Simulation summary

In the lab, IrNb3 (Pm-3n) shows a volume of 16.89 Å³/atom (diffraction). We ran r2SCAN on A15 IrNb₃ and found that its volume is 17.1 Å³/atom. When orthorhombic PtSrO₃ in Cmcm is calculated with HSE06, the theoretical least direct gap is 2.82 eV, the theoretical band gap with spin-orbit coupling is 2.86 eV and the theoretical least direct gap with spin-orbit coupling is 2.87 eV. We ran r2SCAN on trigonal Sc₂SrS₃ in P3̄m1 and found that its resistivity times mean free path along worst axis is 100 ×10⁻¹⁶ Ω m². We ran r2SCAN+rVV10 on triclinic C₈H₁₂Cl₄FeN₆ in P1̄ and found that its nearest neighbours (N–H) is 1.02 Å, its nearest neighbours (C–H) is 1.08 Å, its nearest neighbours (C–N) is 1.32 Å, its nearest neighbours (Fe–N) is 2.13 Å, its nearest neighbours (H–Cl) is 2.16 Å and its nearest neighbours (Fe–Cl) is 2.43 Å. When cubic FeEuKH₆ in F4̄3m is calculated with r2SCAN, the electrons per atom (filled shells, K 3p) is 6.0, the band centre from the valence band top (filled shells, K 3p) is -13.92 eV, the electrons per atom (filled shells, Eu 5d) is 1.3, the band centre from the valence band top (filled shells, Eu 5d) is -3.95 eV, the electrons per atom (filled shells, Eu 4f) is 6.8 and the band centre from the valence band top (filled shells, Eu 4f) is -0.15 eV. We ran r2SCAN on orthorhombic Zn₉Pt₂Sc₃ in Immm and found that its absorption of a small sphere in water (400 to 700 nm) is 21 μm²/μm³ and its absorption of a small sphere in water (700 to 1350 nm) is 4.4 μm²/μm³. When hexagonal ZnV₄C₂Sb in P6̄m2 is calculated with r2SCAN, the states at the Fermi level is 0.47 per eV per atom. When tetragonal Ga₆PdCa in P4/mmm is calculated with r2SCAN, the wavelength (dip in reflectance) is 720 nm and the reflectance (dip in reflectance) is 56 %. When monoclinic RhNi₄Co₃ in C2/m is calculated with r2SCAN, the resistivity times mean free path along worst axis is 12.4 ×10⁻¹⁶ Ω m² and the spin polarisation of current is 33 %. When Na2PdCr2O8 in P-1 is calculated with r2SCAN, the mean Bader charge (Na) is 0.90 e, the mean Bader charge (Pd) is 1.05 e, the mean Bader charge (Cr) is 2.19 e and the mean Bader charge (O) is -0.90 e. When monoclinic Zn₂Rh₃Ti₂ in C2/m is calculated with r2SCAN, the permittivity at 633 nm (ε1) is 8.4 and the permittivity at 633 nm (ε2) is 22. We ran r2SCAN on orthorhombic Au₃Ag₂Cu₃ in Immm and found that its field gradient Vzz (Ag) is 1.25 ×10²¹ V/m² and its field gradient's asymmetry (Ag) is 0.72. When trigonal SrBa₂Te₃ in P3̄m1 is calculated with r2SCAN+rVV10, the gap slope with pressure is -63.0 meV/GPa, the theoretical gap slope with log volume is 2.13 eV, the theoretical least direct gap slope with log volume is 1.96 eV and the hydrostatic bulk modulus is 33.7 GPa. When orthorhombic Al₉Zn₄Sc₁₁ in Cmmm is calculated with r2SCAN, the states at the Fermi level is 0.50 per eV per atom. We ran r2SCAN+rVV10 shifted to the HSE06 gap on triclinic AgRb₂PS₄ in P1̄ and found that its refractive index at long wavelengths is 2.05, its electronic permittivity is 4.21, its refractive index at 589 nm is 2.13, its birefringence at long wavelengths is 0.075, its birefringence at 589 nm is 0.091 and its Abbe number is 19. We ran r2SCAN+rVV10 on C8H11N7O5 in P-1 and found that its volume is 9.1 Å³/atom. We ran r2SCAN shifted to the HSE06 gap on trigonal In₂Sc₄O₉ in P3̄c1 and found that its refractive index at 589 nm (across c) is 2.06 and its refractive index at 589 nm (along c) is 2.00. We ran r2SCAN on Fe5Co3 in Im-3m and found that its absorption of a small sphere in water (400 to 700 nm) is 13 μm²/μm³ and its absorption of a small sphere in water (700 to 1350 nm) is 5.6 μm²/μm³. We ran r2SCAN on rhombohedral In₂CaAs₂O₇ in R32 and found that its electrons per atom (filled shells, In 5s) is 0.6, its band centre from the valence band top (filled shells, In 5s) is -5.36 eV, its electrons per atom (filled shells, In 5p) is 0.8, its band centre from the valence band top (filled shells, In 5p) is -3.25 eV, its electrons per atom (filled shells, As 4s) is 1.3 and its band centre from the valence band top (filled shells, As 4s) is -6.86 eV. When orthorhombic BiSn₃Nb₁₂ in Pmmm is calculated with r2SCAN, the nearest neighbours (Nb–Nb) is 2.59 Å, the nearest neighbours (Nb–Sn) is 2.94 Å and the nearest neighbours (Nb–Bi) is 2.98 Å. When monoclinic C₁₆H₁₈O₄ in P2₁/c is calculated with r2SCAN+rVV10 shifted to the HSE06 gap, the onset of direct absorption at 1 per μm is 4.40 eV, the theoretical onset above band gap is 0.00 eV, the onset of direct absorption at 10 per μm is 4.58 eV, the direct absorption at 589 nm is 0.00 per μm and the efficiency of an ideal solar cell 0.5 μm thick by direct absorption is 0.0 %. When monoclinic PaNiCsS₃ in P2₁/m is calculated with r2SCAN+rVV10, the energy of formation is -1.50 eV/atom. We ran r2SCAN on monoclinic ordered Sc₃SbTe₁.₅Se₀.₅ in C2/m and found that its elastic constant (C11) is 143 GPa, its elastic constant (C12) is 28.0 GPa, its elastic constant (C13) is 31.4 GPa, its elastic constant (C22) is 120 GPa, its elastic constant (C23) is 61.5 GPa and its elastic constant (C33) is 116 GPa. When tetragonal W₂AmNaO₈ in I4̄ is calculated with r2SCAN, the sizes of spin moments (with spin-orbit coupling, Am) is 5.34 μB and the net spin moment (with spin-orbit coupling) is 5.84 μB per formula unit.